Calculated properties

| crystal | symmetry | functional | theoretical energy gap [eV] | measured |
|---|---|---|---|---|
| Ru3BiSb5 | Pmn21 | HSE06 | 0.43 | - |
| InGaN2 | P-4m2 | HSE06 | 1.03 | In0.5Ga0.5N (alloy, wurtzite, P63mc): band gap 1.75 eV (film, 295 K, optical absorption) |
| SrPbTe2 | I4_1/amd | DD-r2SCANH with spin-orbit coupling | 1.38 | - |
| Pb4Ti2Ta2O13 | C222_1 | HSE06 | 2.73 | - |
| LuY3S6 | P2_1/m | HSE06 | 1.50 | - |
| Zn2OH(OH) | Pmn21 | an optimally tuned hybrid with spin-orbit coupling | 4.23 | - |
| CsBiTeS | P2_1/c | HSE06 | 1.72 | - |
| LuO(OH) | Amm2 | HSE06 | 4.65 | - |
| Zn5OS4 | Cmc2_1 | HSE06 | 2.70 | - |
| zinc cyanamide | I-42d | HSE06 | 4.90 | band gap 4.32 eV (indirect gap) |
| SrCaU2O8 | P21/m | HSE06 | 3.65 | - |
| K2TaNbO6 | P-1 | HSE06 | 5.44 | KTa0.5Nb0.5O3 (alloy): band gap 3.6 eV |
| Cs9AlTe2F8 | P-3m1 | HSE06 | 2.15 | - |
| Cu3VTe2Se2 | Cmm2 | HSE06 | 1.21 | - |
| Mo17FeSi36 | P4/mmm | HSE06 | 0.00 | - |
| Y3AlN | Pm-3m | r²SCAN | 0.00 | - |